First-principles data

AlIn2GaP3As [P1, triclinic]; r2SCAN+rVV10 (remark: doubtful: it includes the strain energy of another functional's geometry); E_f: -0.4 eV/atom
PtCuSn2 [P-3m1]; MACE-MPA-0 (machine-learned potential); E_f: -0.3 eV/atom
BiGaO3 [R3c, rhombohedral]; DFT (PBEsol) (remark: doubtful: it includes the strain energy of another functional's geometry); E_f: -1.7 eV/atom
Ge8S2Se5Te [Pm]; SCAN (remark: doubtful: it includes the strain energy of another functional's geometry); E_f: -0.2 eV/atom
LiPd2Sn [Fm-3m, cubic]; PET-OMat-S (machine-learned potential); E_f: -0.7 eV/atom
GeSnO4 [Cmmm, orthorhombic]; DFT (PBE); E_f: -1.6 eV/atom
In3Al2GaP3As3 [Cm, monoclinic]; PET-OMAD-S (machine-learned potential); E_f: -0.3 eV/atom
Rb2KAsClF5 [I4mm, tetragonal]; DFT (PBEsol); E_f: -2.4 eV/atom
TaTi2NbO8 [Pmmm]; MACE-MPA-0 (machine-learned potential); E_f: -3.0 eV/atom
Be3B2O6 [P42/mnm, tetragonal]; MACE-MPA-0 (machine-learned potential); E_f: -2.5 eV/atom; vs experiment: Be3B2O6 (phase not stated): formation enthalpy = -3134 kJ/mol, or -2.953 eV/atom (298 K)
HfTiO4 (hafnium titanate) [P21, monoclinic]; DFT (PBE) (remark: doubtful: it includes the strain energy of another functional's geometry); E_f: -3.2 eV/atom; vs experiment: HfTiO4 (orthorhombic alpha-PbO2 type, disordered, Pbcn): formation enthalpy = -2034 kJ/mol (powder, 298 K, oxide-melt solution calorimetry with tabulated oxide enthalpies)
Hf2Zr2CN3 [R-3m, rhombohedral]; PET-MAD-S 1.6 (machine-learned potential); E_f: -1.8 eV/atom
Sn2GeSe6 [P-31m, trigonal]; PBEsol+D3(BJ); E_f: -0.3 eV/atom
cadmium ferrite (CdFe2O4); SCAN (remark: doubtful: it includes the strain energy of another functional's geometry); E_f: -1.5 eV/atom; vs experiment: formation enthalpy = -1065 kJ/mol (298 K)
wurtzite InAs [P63mc]; r2SCAN meta-GGA; E_f: -0.4 eV/atom; vs experiment: InAs (F-43m): formation enthalpy = -58.6 kJ/mol (298 K)
Y2Re4Si2BC [C2/m, monoclinic]; DFT (PBE); E_f: -0.5 eV/atom